First-principles data

With r²SCAN+SOC, we obtain for CaYAg2Ga4 (Amm2) a volume of 20 Å³/atom.
With r2SCAN, we obtain for PbCdSn2S4 (C2/m) an electron effective mass of 0.28 m_e.
With r2SCAN, we obtain for Ti2Cu3Ga (P4/mmm) a volume of 14 Å³/atom.
Calculations on InGaAl2N4 (C2/m) with r2SCAN yield a calculated band gap of 2.7 eV.
Calculations on WReS3Se (P3m1) with HSE06+D3(BJ) yield a formation energy of -0.6 eV/atom.
Calculations on Zr2GaSb3 (P-4m2) (+1.2% shear strain between [100] and [001]) with r2SCAN yield a density of states within about 0.2 eV of the Fermi level of 0.335 states/eV per atom, an energy relative to the unstrained cell of 0.569 meV/atom and a shear stress of 0.676 GPa.
Calculations on Pb2Si3 (R-3m) with PBEsol yield a volume of 27 Å³/atom.
With r²SCAN+D3(BJ), we obtain for beta-BaZrP2O8 a volume of 15 Å³/atom.
With r2SCAN, we obtain for IrRhPt10 (C2/m) (+1.5% biaxial strain in the (001) plane) a volume of 15 Å³/atom.
Calculations on δ′-NbN (P6_3/mmc) with PET-OMAD-S (machine-learned potential) yield a shear modulus (Hill average) of 171.7 GPa, a Young's modulus (Hill average) of 431.1 GPa, an elastic constant C11 of 505.0 GPa, an elastic constant C12 of 194.7 GPa, an elastic constant C13 of 178.6 GPa and an elastic constant C33 of 535.1 GPa. Experiment gives NbN (phase not stated) a shear modulus of 156 GPa (isotropic average). Experiment gives NbN (ε, hexagonal, P63/mmc) a Young's modulus of 480 GPa.
With PET-OMAD-S (machine-learned potential), we obtain for SnCd3Te4 (I-42m) (remark: without LO-TO splitting) a highest zone-center phonon of 146 cm-1.
With N12, we obtain for ordered ZnSe0.75Te0.25 (Cm) an electron effective mass of 0.10 m_e.
With PBEsol, we obtain for TlNbO4 (Pnc2) a formation energy of -1.9 eV/atom.
Calculations on Ga2Ge2O7 (C2/m) with PBEsol yield a lowest optical phonon at the zone centre (negative if imaginary) of -26.97 cm⁻¹, a mean electronic relative permittivity of 3.922 and a long-wavelength refractive index (mean over directions) of 1.980.
With HSE06, we obtain for CaF2 (P4_2/mnm) a calculated band gap of 9.0 eV. In the lab, CaF2 (Fm-3m) shows an optical gap of 11.2 eV (VUV reflectance).
With PBEsol, we obtain for BeCd5S4Se2 (Cm) (remark: doubtful) a mean electronic relative permittivity of 6.514 and a long-wavelength refractive index (mean over directions) of 2.552.
With r2SCAN, we obtain for Mg5Cd3C4 (P-43m) a volume of 14 Å³/atom.
Calculations on PbHg4S4Se (R3m) with optB88-vdW yield a formation energy of -0.2 eV/atom.
With r2SCAN, we obtain for ordered AlP0.5Sb0.5 (R3m) (-4.5% biaxial strain parallel to (10-10)) an energy relative to the unstrained cell of 47.42 meV/atom and a mean in-plane stress, positive in tension of -7.059 GPa.
With mBEEF, we obtain for Y3CuZrS7 (P6_3mc) (remark: doubtful: it includes the strain energy of another functional's geometry) a formation energy of -1.9 eV/atom.
Calculations on Ca4PBiO (I4mm) with SevenNet-0 (machine-learned potential) yield a formation energy of -1.6 eV/atom.
With BEEF-vdW, we obtain for SbInSe2 (R3m) (keeping the AlInSe2 lattice) a density of states within about 0.2 eV of the Fermi level of 0.189 states/eV per atom and a mean Fermi velocity of 6.709 10⁵ m/s.
Calculations on LiSc2TaO6 (R3) with optPBE-vdW yield a bulk modulus of 111 GPa.
With r2SCAN, we obtain for FePTe (P2_1/c) (remark: without LO-TO splitting) a highest zone-center phonon of 424 cm-1.
With evGW@r²SCAN, we obtain for NaRb2TlCl6 (R-3) a calculated band gap of 5.3 eV.
With HSE06+D3(BJ), we obtain for La2SeF2Cl2 (R-3m) a formation energy of -3.3 eV/atom.
With GFN1-xTB (tight binding), we obtain for SnGe3 (R-3m) (+2% uniaxial strain along [11-20]) a volume of 27 Å³/atom.
With r2SCAN, we obtain for SrCa4Bi2O2 (Pmm2) a formation energy of -2.0 eV/atom.
With PBEsol, we obtain for Ga3PAsSb (Imm2) a volume of 24 Å³/atom.
Calculations on Ca2PdNiZn (Imm2) (-1.5% biaxial strain parallel to (001)) with PET-OMat-S (machine-learned potential) yield a lowest optical phonon at the zone centre (negative if imaginary) of 99.18 cm⁻¹.
With HSE06, we obtain for Cs2TlCl3 (Immm) (-1.5% biaxial strain parallel to (001)) a lattice constant a of 4.763 Å, a lattice constant b of 6.785 Å, a lattice constant c of 14.76 Å, a density of 4.015 g/cm³, a mean distance to the nearest neighbour of 3.345 Å and a shortest distance from Cs to its first shell of neighbours of 3.398 Å.
Calculations on Pt3Mg (Pm-3m) with OFR2 yield a formation energy of -0.6 eV/atom. Measurements on it find a formation enthalpy of -178 kJ/mol (powder, 298 K, solution calorimetry in tin).